{"formula": "orthorhombic Pb3O4", "xc": "r2SCAN+rVV10", "volume [Å³/atom]": 18, "expt.": "volume = 18.12 Å³/atom (5 K, diffraction)"}
{"formula": "Al2KSbO6", "sg": "#12", "xc": "r²SCAN", "volume [Å³/atom]": 12}
{"formula": "CuNi4O5", "sg": "C2/m", "xc": "r2SCAN+U", "volume [Å³/atom]": 9}
{"formula": "SrMo2O7", "sg": "P1", "case": "no spin", "xc": "r²SCAN", "volume [Å³/atom]": 15}
{"formula": "La4AsO2", "sg": "#143", "xc": "r2SCAN+rVV10", "volume [Å³/atom]": 24}
{"formula": "GaW", "sg": "#64", "xc": "r²SCAN", "volume [Å³/atom]": 17}
{"formula": "CaHf5Pd", "sg": "C2/m", "xc": "r²SCAN", "volume [Å³/atom]": 23}
{"formula": "Y12Fe5Pb", "sg": "Immm", "xc": "LDA", "volume [Å³/atom]": 23}
{"formula": "Li4SrLa15Co4O32", "sg": "C2", "xc": "r2SCAN+U", "volume [Å³/atom]": 13}
{"formula": "Ga6MnV11N6", "sg": "#157", "xc": "r²SCAN", "volume [Å³/atom]": 12}
{"formula": "KCs5AsI3", "sg": "#12", "xc": "r2SCAN+rVV10", "volume [Å³/atom]": 50}
{"formula": "Cs2Cm2O5", "sg": "#10", "xc": "r²SCAN", "volume [Å³/atom]": 19}